ZnMnTe₂ in Cm by DFT (LDA) → highest spin magnetic moment among all atomic sites 4.482 μB
FeCaOS in Cmc2₁, biaxial ε∥ = -1%, (001) plane by DFT-PBE → highest spin magnetic moment among all atomic sites 2.994 μB, strain-induced change in total energy 1.267 meV per atom, average in-plane stress (σxx + σyy)/2 (tensile > 0) -1.143 GPa
ZrMnO₃ in R-3, +1.6% axial strain along [1-100] at fixed cross-section by DFT-PBEsol → highest spin magnetic moment among all atomic sites 4.394 μB, strain-induced change in total energy 2.263 meV per atom, uniaxial stress σ (positive in tension) 4.210 GPa
CoRbGe₃O₈ in C2 by PBE+U → highest spin magnetic moment among all atomic sites 3.050 μB
Ga₁₆FeMn₉ in R3m by DFT-PBE → highest spin magnetic moment among all atomic sites 2.580 μB
Zr₂MnTlF₁₁ in C2/m by DFT (r2SCAN) → highest spin magnetic moment among all atomic sites 4.660 μB
wolframite nickel tungsten oxide, +1.5% axial strain along [001] at fixed cross-section by PBEsol+U → highest spin magnetic moment among all atomic sites 1.794 μB [experiment: unstrained NiWO4 (P2/c): ordered moment 2.25 μB (single crystal, for Ni, single-crystal neutron diffraction)]
V₂InAgO₆ in P4/mmm, under an applied pressure of 16 GPa by DFT-PBEsol (remark: doubtful) → highest spin magnetic moment among all atomic sites 0.083 μB